{"formula": "cubic SrF2", "case": "(110) plane strained biaxially by +1%, remaining dimensions unchanged", "xc": "PBE", "lowest optical-branch frequency at the BZ center (negative for an imaginary mode) [cm^-1]": 180.8, "mean clamped-ion dielectric constant": 2.201, "lab value": "unstrained SrF2 (fluorite, Fm-3m): electronic permittivity 2.07 (80 K)"}
{"formula": "HfTiAl3C4", "sg": "No. 187", "xc": "PET-OMat-S (machine-learned potential)", "atomic volume [A^3/atom]": 11.4}
{"formula": "ordered Mg0.5Zn0.5O", "sg": "No. 31", "case": "uniaxial [010] strain of +1%", "xc": "PBE", "remark": "doubtful", "directional harmonic mean hole mass ⟨1/m_h*⟩⁻¹ [m_e]": 0.929}
{"formula": "TiTaNbRu3", "sg": "No. 25", "case": "under an applied pressure of 4 GPa", "xc": "PBEsol", "longest Nb bond length in the first coordination shell [angstrom]": 3.252, "volume strain ε_V [%]": -1.533}
{"formula": "MgZn2O3", "sg": "No. 44", "xc": "PBEsol", "ΔE relative to Cm [meV/atom]": -0.75}
{"formula": "Hf2AgCd", "sg": "No. 99", "case": "-1.5% (001) biaxial strain", "xc": "PET-OMAD-S (machine-learned potential)", "remark": "without LO-TO splitting", "ω_max(Γ) [cm^-1]": 157}
{"formula": "Zn2PbP2", "sg": "No. 115", "xc": "PET-MAD-S 1.6 (machine-learned potential)", "elastic stiffness c44 [GPa]": 0.59}
{"formula": "PbSnO3", "sg": "Amm2", "xc": "PW91", "atomic volume [A^3/atom]": 14.3, "lab value": "PbSnO3 (Fd-3m): volume 15.39 Å³/atom (diffraction)"}
{"formula": "Fe2Pt3Pd3", "sg": "P4mm", "xc": "EAM (force field)", "bulk modulus [GPa]": 231}
{"formula": "Si3As3N", "sg": "No. 176", "xc": "PBEsol", "remark": "doubtful: the gap is so narrow that the bands may be inverted", "average electron effective mass [m_e]": 0.29}
{"formula": "SnO", "sg": "No. 64", "xc": "rev-vdW-DF2", "atomic volume [A^3/atom]": 18.0, "lab value": "SnO (P4/nmm): volume 18.13 Å³/atom (296 K, diffraction)"}
{"formula": "CdMgTe2", "sg": "P3m1", "xc": "MACE-MPA-0+D3(BJ) (machine-learned potential)", "E_f [eV atom⁻¹]": -0.58}